DFT results

When an ultrathin sheet of MoReSe4 (ε = +2.25% along the shortest lattice translation, zero transverse strain) is calculated with optB88-vdW, the density of states within about 0.2 eV of the Fermi level is 0.574 states/eV per atom.
When Zr4C3N in R-3m (-1.5% biaxial strain in the (0001) plane) is calculated with revTPSS, the density of states within about 0.2 eV of the Fermi level is 0.177 states/eV per atom.
Experiment gives Mn3ZnC (Pm-3m) an ordered moment of 1.6 μB (cubic, for Mn, ferromagnetic cubic phase, between 233 K and 380 K). We ran LAK on cubic Mn3ZnC in Pm-3m and found that its density of states within about 0.2 eV of the Fermi level is 0.453 states/eV per atom, its spin polarisation near the Fermi level is 3.33 % and its largest spin moment on one atom is 3.225 μB.
When B2 RuGa in Pm-3m is calculated with rVV10, the density of states within about 0.2 eV of the Fermi level is 0.984 states/eV per atom and the mean Fermi velocity is 4.441 10⁵ m/s.
When orthorhombic Pd in Cmcm is calculated with WC, the density of states within about 0.2 eV of the Fermi level is 1.693 states/eV per atom and the mean Fermi velocity is 3.111 10⁵ m/s.
We ran GGA-PBE on tetragonal Cd3Cu3P4 in P-42m (external pressure of 4 GPa) (remark: doubtful) and found that its density of states within about 0.2 eV of the Fermi level is 0.496 states/eV per atom.
When monoclinic MgSnGe2Sb4 in Cm (-1.5% uniaxial deformation along [010]) is calculated with LDA, the density of states within about 0.2 eV of the Fermi level is 0.399 states/eV per atom and the uniaxial stress, positive in tension is -1.871 GPa.
When orthorhombic ZrTi2VC4 in Pmmm (ε_biax = -1.2% in the (001) plane) is calculated with GGA-PBEsol, the density of states within about 0.2 eV of the Fermi level is 0.313 states/eV per atom.
When monoclinic CrTi2ZrN4 in P2/m is calculated with GGA-PBEsol, the density of states within about 0.2 eV of the Fermi level is 0.481 states/eV per atom, the spin polarisation near the Fermi level is 1.55 % and the largest spin moment on one atom is 1.780 μB.
When hexagonal MnFeAs in P-62m is calculated with GGA-PBEsol (remark: doubtful), the density of states within about 0.2 eV of the Fermi level is 0.489 states/eV per atom and the spin polarisation near the Fermi level is -34.87 %.
We ran GGA-PBE on hexagonal Cd2MgPb in P63/mmc (remark: doubtful: the k-mesh, or the interpolation on it, may be too coarse) and found that its density of states within about 0.2 eV of the Fermi level is 0.325 states/eV per atom.
When CdI2-type VTe2 is calculated with r²SCAN, the density of states within about 0.2 eV of the Fermi level is 0.647 states/eV per atom, the mean Fermi velocity is 2.182 10⁵ m/s, the spin polarisation near the Fermi level is 73.72 % and the largest spin moment on one atom is 1.592 μB.
When monoclinic HfVN2F2 in Pm (applied [100]–[010] shear of +1.5%) is calculated with GGA-PBEsol, the density of states within about 0.2 eV of the Fermi level is 0.414 states/eV per atom, the spin polarisation near the Fermi level is 99.89 %, the largest spin moment on one atom is 0.763 μB, the energy relative to the unstrained cell is -0.521 meV/atom and the shear stress is -0.669 GPa.
We ran GGA-PBE on hexagonal Bi in P63/mmc and found that its density of states within about 0.2 eV of the Fermi level is 0.631 states/eV per atom and its mean Fermi velocity is 11.86 10⁵ m/s.
Experiment gives Mg2Sn (Fm-3m) a shear modulus of 34.2 GPa (single crystal, isotropic average of measured single-crystal elastic constants), a C11 of 82.4 GPa (300 K), a C12 of 20.8 GPa and a C44 of 36.6 GPa (sound velocities). When antifluorite Mg2Sn in Fm-3m is calculated with LDA, the density of states within about 0.2 eV of the Fermi level is 0.076 states/eV per atom, the shear modulus (Hill average) is 30.81 GPa, the Young's modulus (Hill average) is 75.79 GPa, the elastic constant C11 is 81.45 GPa, the elastic constant C12 is 29.42 GPa and the elastic constant C44 is 34.50 GPa.
When CaCu5-type YCu5 (ε_biax = -1% in the (0001) plane) is calculated with GGA-PBEsol (remark: doubtful: the average over energy may be far from the value at the Fermi level itself, and can even change the other way), the density of states within about 0.2 eV of the Fermi level is 0.534 states/eV per atom.